Calculated properties

moganite (SiO<sub>2</sub>) (C2/c) ((010) biaxial strain, ε = +1%) was studied in HSE06, where its computed smallest direct gap equals 7.891 eV. In experiments on unstrained SiO2 (P42/mnm), the optical gap is 8.75 eV (single crystal, 290 K, optical absorption threshold).